Calculated properties

crystal & space group & system & theory & remark & result & experimental value \\
\hline
Y$_2$Ir$_2$Co intermetallic & Immm & external pressure of 15 GPa & PBEsol & - & a-axis lattice constant 3.984 Å; unit-cell edge length b 5.354 Å; c-axis length 8.048 Å; crystal density 12.02 g/cm^3; mean NN distance 2.559 Å; min. Y–1NN distance 2.765 Å & - \\
MgCuAgZn$_6$ intermetallic & Cm & - & HSE06 & - & N(E) within ~0.2 eV of E$_F$ 0.210 states/eV per atom & - \\
NbRuCoAl & Pmmm & - & PBEsol+SOC & - & calculated band gap 0.00 eV & - \\
Ti$_6$C$_2$O & P4$_2$/mnm & - & r2SCAN & - & a-axis lattice constant 4.987 Å; c-axis length 9.240 Å; crystal density 4.729 g/cm^3; mean NN distance 2.092 Å & - \\
Ag$_6$SbPS$_6$ & R3 & - & PBE0@PBE & - & calculated band gap 2.49 eV & - \\
Al$_5$PAs$_3$Sb & Imm2 & - & r2SCAN & - & calculated band gap 1.41 eV & - \\
TlGaTe$_2$ (thallium gallium telluride) & I4/mcm & - & PET-MAD-S 1.6 (machine-learned potential) & - & elastic stiffness coefficient c$_{44}$ 11.61 GPa; VRH Poisson's ratio 0.277; aggregate compressional wave velocity V$_P$ 2.405 km/s; transverse elastic wave velocity in the polycrystal 1.336 km/s; elastic Debye temperature θ$_D$ 140.0 K & Debye temperature 155 K (TlSe type) \\
ZrNi$_2$Si$_2$ (zirconium nickel silicide) & I4/mmm & +1% (100) biaxial strain & MACE-MPA-0 (machine-learned potential) & - & total energy per atom referenced to zero strain 2.320 meV/atom; half-trace of the in-plane stress tensor (compression negative) 2.643 GPa & - \\
CaCdZnSe$_3$ (calcium cadmium zinc selenide) & Imm2 & - & HLE17 & - & direction-averaged hole mass m$_h$ (harmonic mean) 1.229 m₀ & - \\
PbHgSSe & P3m1 & - & evGW@r2SCAN & - & calculated band gap 1.04 eV & - \\
Mg$_3$Pb$_3$Cu$_4$In$_4$ intermetallic & C2/m & C2/m configuration, 100% heteroatomic pairs & PET-OMAD-S (machine-learned potential) & - & ΔE$_f$ 0.05 eV/atom & - \\
Rh2CoPtAl4 & R-3m & +1% biaxial strain in the (0001) plane & MACE-MPA-0 (machine-learned potential) & - & total energy per atom referenced to zero strain 2.928 meV/atom; half-trace of the in-plane stress tensor (compression negative) 3.458 GPa & - \\
Pd$_6$Ag$_2$B (palladium silver boride) & Fm$\bar{3}$m & - & mBEEF & - & volume 14.6 Å^3/atom & - \\
Fe$_{13}$Ge$_3$ (iron germanide) & Pm$\bar{3}$m & uniaxial strain ∥ [111]: -1.5% & PBEsol+DMFT & - & largest paramagnetic-state d-shell local moment at long times 2.299 μB; largest instantaneous d-shell magnetic moment 2.565 μB & - \\
Ag$_3$PSe$_4$ & P$\bar{4}$3m & - & HSE06 & doubtful & calculated lowest direct band-gap energy E$_{dir}$ 1.101 eV & - \\
AgCuS (silver copper sulfide) & Cmcm & -3% (001) biaxial strain & r2SCAN & - & volume 17.7 Å^3/atom & unstrained AgCuS (Cmcm): volume 18.00 Å³/atom (diffraction) \\
LaMoN$_3$ (lanthanum molybdenum nitride) & P2$_1$/m & +2% (001) biaxial strain & r2SCAN & doubtful & direction-averaged hole mass m$_h$ (harmonic mean) 1.085 m₀ & - \\
CdAuP & P63/mmc & - & PBEsol & - & lowest zone-center optical phonon frequency (negative if imaginary) -87.00 1/cm & - \\
MgPb2ZnTe4 & P3m1 & - & PBEsol+U+SOC & - & calculated band gap 0.55 eV & - \\
Sr$_3$Mg$_2$Sb$_4$ (strontium magnesium antimonide) & C2/m & - & MACE-MPA-0 (machine-learned potential) & - & lowest zone-center optical phonon frequency (negative if imaginary) 53.51 1/cm & - \\
In$_2$BiP (indium bismuth phosphide) & P$\bar{4}$m2 & - & PBEsol & - & ΔE$_f$ 0.01 eV/atom & - \\
B2 WMo & - & - & TPSS & - & calculated band gap 0.00 eV & - \\
Ge$_3$Si$_2$C & P3m1 & external pressure of 6 GPa & GFN1-xTB (tight binding) & - & N(E) within ~0.4 eV of E$_F$ 0.194 states/eV per atom & - \\
PdNi$_2$Co$_2$In intermetallic & P3m1 & - & PBEsol & - & crystal density 9.955 g/cm^3; mean NN distance 2.457 Å; a-axis lattice constant 4.117 Å; c-axis length 5.187 Å; Co-site bond length averaged over the 14 nearest neighbours 2.706 Å & - \\
AuRhSe2 & P63/mmc & +6.75% shear strain between [0001] and [11-20] & PET-OMAD-S (machine-learned potential) & - & total energy per atom referenced to zero strain 4.865 meV/atom; shear stress τ 1.031 GPa & - \\
Ni$_2$CuZn intermetallic & Fm$\bar{3}$m & - & HSE06 & - & ΔE$_f$ -0.08 eV/atom & - \\
Tl4MnSnF12 & R-3m & at 6 GPa & LAK & - & electron effective mass m* 3.99 m₀ & - \\
Y$_2$AuAg$_3$ intermetallic & P4mm & - & SevenNet-0 (machine-learned potential) & - & shear modulus (VRH average) 20.11 GPa; E$_{VRH}$ 55.38 GPa; elastic stiffness coefficient c$_{11}$ 85.66 GPa; elastic stiffness coefficient c$_{12}$ 65.56 GPa; elastic stiffness coefficient c$_{13}$ 64.06 GPa; elastic stiffness coefficient c$_{33}$ 129.3 GPa & - \\
NiTa2O6 & P42/mnm & - & r2SCAN & - & a-axis lattice constant 4.731 Å; c-axis length 9.103 Å; crystal density 8.421 g/cm^3; mean NN distance 1.990 Å & a = 4.71, c = 9.12 Å (tetragonal, FeTa2O6 type) \\
Cr$_3$AlN$_2$ (chromium aluminum nitride) & P6$_3$/mmc & - & PBEsol & - & volume 9.9 Å^3/atom & - \\
BaYO6I & P312 & - & SevenNet-0 (machine-learned potential) & - & shear modulus (VRH average) 30.19 GPa; E$_{VRH}$ 79.12 GPa; elastic stiffness coefficient c$_{11}$ 150.9 GPa; elastic stiffness coefficient c$_{12}$ 83.99 GPa; elastic stiffness coefficient c$_{13}$ 40.08 GPa; elastic stiffness coefficient c$_{33}$ 69.47 GPa & - \\
CaAuLi$_3$ intermetallic & I4mm & - & r2SCAN & - & elastic stiffness coefficient c$_{33}$ 25.65 GPa; elastic stiffness coefficient c$_{44}$ 9.44 GPa; VRH Poisson's ratio 0.299; aggregate compressional wave velocity V$_P$ 3.082 km/s; transverse elastic wave velocity in the polycrystal 1.649 km/s; elastic Debye temperature θ$_D$ 193.6 K & - \\